Computed values

Crystal  Space group  System  measured  Method  Remark  Result
AgInO  P4/mmm  -  -  RPBE  -  D(E) averaged from about 0.2 eV below to about 0.2 eV above E_F 0.168 states/eV per atom; mean Fermi velocity ⟨v_F⟩ 6.903 10⁵ m/s; elastic stiffness constant C11 69.87 GPa; elastic stiffness constant C12 53.45 GPa; elastic stiffness constant C13 33.10 GPa; elastic stiffness constant C33 168.5 GPa
MoZrN₂  P6̄m2  under biaxial strain of +1% in the (0001) plane, other dimensions fixed  -  r2SCAN  -  D(E) averaged from about 0.2 eV below to about 0.2 eV above E_F 0.393 states/eV per atom; mean Fermi velocity ⟨v_F⟩ 4.516 10⁵ m/s; strain energy E_s 4.729 meV/atom; avg. in-plane stress (+ = tension) 5.796 GPa
MnSc₂S₄Cl₂  I4/mmm  shear strain of +2.25% between the [110] and [001] directions  -  PBE  -  D(E) averaged from about 0.2 eV below to about 0.2 eV above E_F 0.552 states/eV per atom; maximum spin magnetic moment on a single atom 3.300 μB; strain energy E_s -1.975 meV/atom; σ_shear 0.000 GPa
ReMoS₄  -  2D sheet  -  MS2  -  D(E) averaged from about 0.2 eV below to about 0.2 eV above E_F 0.600 states/eV per atom
YScN₂  R3̄m  constrained to the ScInN₂ lattice  -  PBEsol  -  D(E) averaged from about 0.2 eV below to about 0.2 eV above E_F 0.037 states/eV per atom
Sn₃TeSe₅  P3m1  constrained to the Pt₃TeSe₅ lattice  -  r²SCAN+rVV10  doubtful: it relaxed to a cell whose proportions differ from the given one's by over 8%  D(E) averaged from about 0.2 eV below to about 0.2 eV above E_F 0.193 states/eV per atom
Hg3ZnS2Se2  I4/mmm  on the lattice of Cd3ZnS2Se2  -  LDA  -  D(E) averaged from about 0.2 eV below to about 0.2 eV above E_F 0.352 states/eV per atom
HfFe₂BaO₆  P4/mmm  constrained to the BaAl₂HfO₆ lattice  -  PBEsol  -  D(E) averaged from about 0.2 eV below to about 0.2 eV above E_F 0.515 states/eV per atom; spin polarization near the Fermi level -50.41 %; maximum spin magnetic moment on a single atom 1.816 μB
ScTaV2Re2  Imm2  at 12 GPa  -  PBEsol  -  D(E) averaged from about 0.2 eV below to about 0.2 eV above E_F 0.450 states/eV per atom
FeNi₃  R3̄m  -  FeNi3 (Pm-3m): ordered moment 2.97 μB (for Fe, neutron diffraction)  r2SCAN  -  D(E) averaged from about 0.2 eV below to about 0.2 eV above E_F 0.916 states/eV per atom; mean Fermi velocity ⟨v_F⟩ 3.489 10⁵ m/s; spin polarization near the Fermi level -70.02 %; maximum spin magnetic moment on a single atom 2.788 μB
CdMg₃  Pm3̄m  -  -  LDA  -  D(E) averaged from about 0.2 eV below to about 0.2 eV above E_F 0.422 states/eV per atom; mean Fermi velocity ⟨v_F⟩ 10.62 10⁵ m/s
WReS₄  P6̄m2  constrained to the TaWS₄ lattice  -  PBE  -  D(E) averaged from about 0.2 eV below to about 0.2 eV above E_F 0.472 states/eV per atom; spin polarization near the Fermi level 20.96 %; maximum spin magnetic moment on a single atom 0.445 μB
NiIrV₂Si₂  R3m  -  -  SCAN  -  D(E) averaged from about 0.2 eV below to about 0.2 eV above E_F 0.652 states/eV per atom
Ga₃Pd₇  C2/m  -1% (001) biaxial strain  -  r²SCAN+D3(BJ)-ATM  -  D(E) averaged from about 0.2 eV below to about 0.2 eV above E_F 0.269 states/eV per atom
NbTaN₂  C2/m  -3% (001) biaxial strain  -  PBEsol  -  D(E) averaged from about 0.2 eV below to about 0.2 eV above E_F 0.178 states/eV per atom; strain energy E_s 46.20 meV/atom; avg. in-plane stress (+ = tension) -24.30 GPa
Al₆Ru₃Ti  Amm2  at 20 gigapascals  -  rev-vdW-DF2  -  D(E) averaged from about 0.2 eV below to about 0.2 eV above E_F 0.377 states/eV per atom